| crystal | space group | case | method | remark | energy of formation [eV per atom] | experimental value |
|---|---|---|---|---|---|---|
| AgCuSn2 | P-6m2 | - | TPSS | doubtful: it includes the strain energy of another functional's geometry | 0.02 | - |
| In5P2As2Sb | I-4m2 | - | GGA-PBEsol | - | -0.15 | - |
| CsPbI2Br | Pmmm | started as Pmmm | r²SCAN | doubtful: it includes the strain energy of another functional's geometry | -1.38 | - |
| HfNb2N3 | P-3m1 | - | optB88-vdW | doubtful: it includes the strain energy of another functional's geometry | -1.62 | - |
| Pb2ZrTiO6 (PZT 50/50) | Pmm2 | started as Pm | SevenNet-0 (machine-learned potential) | - | -2.40 | - |
| Hf2TaNbN4 | P-6m2 | P-6m2 order with 20% unlike pairs | TPSS | doubtful: it includes the strain energy of another functional's geometry | -1.44 | - |
| K5AuPBi | P63mc | - | PET-MAD-S 1.6+D3(BJ) (machine-learned potential) | - | -0.52 | - |
| CdGe2SnTe5 | P3m1 | - | rev-vdW-DF2 | - | -0.13 | - |
| ZrSi3C2Ge2 | P3m1 | - | DFT-LDA | - | 0.07 | - |
| Pt2S2SeTe | Pm | - | vdW-DF | doubtful: it includes the strain energy of another functional's geometry | -0.19 | - |
| ScPbPI2 | P-6m2 | - | r2SCAN+rVV10 | - | -0.73 | - |
| post-perovskite sodium magnesium fluoride | - | started as Cmc21 | PBEsol+D3 | - | -3.42 | NaMgF3 (Pnma): formation enthalpy = -1716 kJ/mol (298 K) |
| YScBN3 | Pm | - | r²SCAN | - | -1.21 | - |
| Fe2Co3Ni3 | Pmmm | - | PET-OMat-S (machine-learned potential) | - | -0.05 | - |
| Ba2OFCl | Cmme | - | GGA-PBEsol | doubtful: it includes the strain energy of another functional's geometry | -2.98 | - |
| Al6Se5S | Cm | - | r2SCAN+rVV10 | doubtful: it includes the strain energy of another functional's geometry | -0.85 | - |
| Sb4AlGaN6 | Cm | - | GGA-PBE | - | 0.13 | - |
| InGaAlN3 | Cm | - | r²SCAN | doubtful: it includes the strain energy of another functional's geometry | -0.70 | - |
| Ta2NbN3 | P-62m | - | GGA-PBEsol | - | -1.37 | - |
| AgCuIn2 | Pmm2 | - | PET-MAD-S 1.6 (machine-learned potential) | - | 0.08 | - |
| Al2SeS | P-6m2 | - | SevenNet-l3i5 (machine-learned potential) | doubtful: it includes the strain energy of another functional's geometry | -0.78 | - |
| Mg3Zn3In4N8 | C2 | - | PET-OMat-S (machine-learned potential) | - | -0.04 | - |
| Pb3HfTi2S9 | Cmmm | - | SevenNet-l3i5 (machine-learned potential) | - | -0.88 | - |
| RuPdGeSi | Pmn21 | - | vdW-DF-cx | doubtful: it includes the strain energy of another functional's geometry | -0.44 | - |